Simulation summary

According to ωB97M(2)//PBE0-D3(BJ), the gas-phase reaction WF5(OMe) → WF5 + OMe (remark: not checked against measurements) has a DH_298 (bond dissociation enthalpy) of 383.7 kJ mol⁻¹.

At the r2SCAN meta-GGA level, orthorhombic ScPtGa (No. 62) (c > a > b) shows a length of lattice vector a of 6.366 Å, a unit-cell parameter b of 4.336 Å and a lattice parameter c of 7.506 Å. In experiments on ScPtGa (Pnma), a = 6.308, b = 4.334, c = 7.514 Å (Guinier powder XRD, on the paper's own axes).

According to RPBE//rev-vdW-DF2, the reaction Al(N(CH3)2)(C2H5)2* → Al(C2H5)2* + N(CH3)2* on Al-terminated Al3Ta(110) (remark: this method puts whole depositions too far uphill) has a reaction energy with each species adsorbed separately of 0.03 eV.

At the rev-vdW-DF2//r2SCAN+rVV10 level, the etch step *Mo + *Br → MoBr(g) (the Mo is an adatom, and takes Br from the terrace) on Mo(110) with 0.9 Br per nm² on its terrace (1.12 nm² cell) (remark: not checked against measurements; a higher saddle may lie on the way; a lower path may exist; the open-shell product is less sure) shows an effective barrier including desorption, defined as the largest rise from any state to a later state of 6.22 eV.